First-principles data

Calculations on alpha-cristobalite GeO2 (P41212) (+1% uniaxial strain along [110]) with LAK (remark: doubtful: the cell may not be fully relaxed) yield a cell volume per atom of 15.1 Å^3/atom. In the lab, unstrained GeO2 (P42/mnm) shows a volume of 9.26 Å³/atom (diffraction).

With DFT (LDA), we obtain for Ge1 O6 Si1 W1 (No. 3) (at p = 3 GPa) a cell volume per atom of 14.0 Å^3/atom.